lacunar spinel GaNb4S8 / r2SCANh / spin moment of Nb 0.00 μB
ZnCo2O4 (space group Fd-3m) / HSE06+D3 / calculated least direct gap 4.09 eV; vs lab value: ZnCo2O4 (Fd-3m): band gap 1.3 eV (film, x-ray photoemission and absorption with optical spectroscopy)
Cu2SnS3 (space group #9) / HSEsol / volume 19.6 Å³ per atom; vs lab value: volume 20.06 Å³/atom (293 K, diffraction)
NaNO2 (space group #44) / LAK (remark: without LO-TO splitting) / highest zone-center phonon 1365 cm⁻¹; vs lab value: highest zone-centre phonon 1320 cm⁻¹ (ferroelectric, 298 K, A1 internal mode nu1, only TO modes listed)